Within DFT (r2SCAN), Co2Be11 in I-43m is found to have a volume of 8.4 Å³/atom.

PoO2 in Fm-3m was studied in DFT (r2SCAN), where its volume equals 13.5 Å³/atom. Experimentally, PoO2 (Fm-3m) has a volume of 15.33 Å³/atom (diffraction).

Bi₃In in R3̄m, No. 166 was studied in r2SCAN+rVV10, where its volume equals 31.9 Å³/atom.

CdI2-type SiS2 in P-3m1 was studied in r2SCAN+rVV10, where its volume equals 18.3 Å³/atom. Experiment gives SiS2 (I-42d) a volume of 21.34 Å³/atom (diffraction).

HgP2 in Pna21 was studied in DFT (r2SCAN), where its volume equals 23.0 Å³/atom.

Within DFT (r2SCAN), Ta3WO in P4/mmm is found to have a volume of 14.9 Å³/atom.

Sc₄Ca₃O₈ in R3̄m, No. 166 was studied in DFT (r2SCAN), where its volume equals 12.6 Å³/atom.

Within DFT (r2SCAN), ZnNi₂Ti in Fm3̄m, No. 225 is found to have a volume of 12.3 Å³/atom.

Within r2SCAN+rVV10, InZnCsTe₃ in C2/c, No. 15 is found to have a volume of 37.6 Å³/atom.

In₅O₂ in P3̄m1, No. 164 was studied in DFT (r2SCAN), where its volume equals 20.5 Å³/atom.

Within r2SCAN+rVV10, Sn₄InSb₇ in P2₁/m, No. 11 is found to have a volume of 29.0 Å³/atom.

Within r2SCAN+rVV10, ZnCuLi₄Ge₂ in P4̄m2, No. 115 is found to have a volume of 13.4 Å³/atom.